Computed values

Within PET-OMAD-S (machine-learned potential), GaB2P3 (P3m1) is found to have a formation enthalpy of -0.22 eV atom⁻¹.
Within PBEsol, AlB2-type MgB2 (P6/mmm) is found to have a formation enthalpy of -0.13 eV atom⁻¹. When it is measured, the formation enthalpy is -0.178 eV/atom (calorimetry).
Within r2SCAN, AuGeSc (P6$_{3}$mc, No. 186) is found to have a formation enthalpy of -0.80 eV atom⁻¹.
Within rSCAN, ordered Mg$_{0.5}$Zn$_{0.5}$Se (P3m1, No. 156) is found to have a formation enthalpy of -1.14 eV atom⁻¹.
Al$_{3}$Ba$_{3}$GeH$_{3}$Si$_{2}$ (R3, No. 146) was studied in PBEsol, where its formation enthalpy equals -0.52 eV atom⁻¹.
ordered Mg$_{0.75}$Cd$_{0.25}$Ag (Im-3m, No. 229) was studied in PBE, where its formation enthalpy equals -0.21 eV atom⁻¹.
OsZr (Pm-3m, No. 221) was studied in PET-OMAD-S (machine-learned potential), where its formation enthalpy equals -0.52 eV atom⁻¹.
Al$_{2}$NP (R3m, No. 160) was studied in PET-MAD-S 1.6+D3(BJ) (machine-learned potential), where its formation enthalpy equals -0.83 eV atom⁻¹.
Cd$_{2}$Si$_{2}$Sr (I4/mmm, No. 139) was studied in PET-OMAD-S (machine-learned potential), where its formation enthalpy equals -0.27 eV atom⁻¹.
GaInNSb (R3m, No. 160) was studied in MACE-MPA-0 (machine-learned potential), where its formation enthalpy equals 0.09 eV atom⁻¹.
Within SevenNet-l3i5 (machine-learned potential), Al$_{2}$C$_{2}$Ta$_{3}$Ti (P3m1, No. 156) is found to have a formation enthalpy of -0.64 eV atom⁻¹.
Within r2SCAN, Ga$_{3}$Pt$_{2}$ (P-3m1, No. 164) is found to have a formation enthalpy of -0.64 eV atom⁻¹.
In$_{2}$N$_{3}$Sc (P-3m1, No. 164) was studied in PBE, where its formation enthalpy equals -0.40 eV atom⁻¹.
Within r2SCAN, Al$_{3}$PtRhRu (P4mm, No. 99) is found to have a formation enthalpy of -1.03 eV atom⁻¹.
ILiSe$_{3}$ (P6$_{3}$, No. 173) was studied in PBEsol (remark: doubtful), where its formation enthalpy equals -0.30 eV atom⁻¹.
Al$_{3}$BN$_{4}$ (P-43m, No. 215) was studied in PBE, where its formation enthalpy equals -1.13 eV atom⁻¹.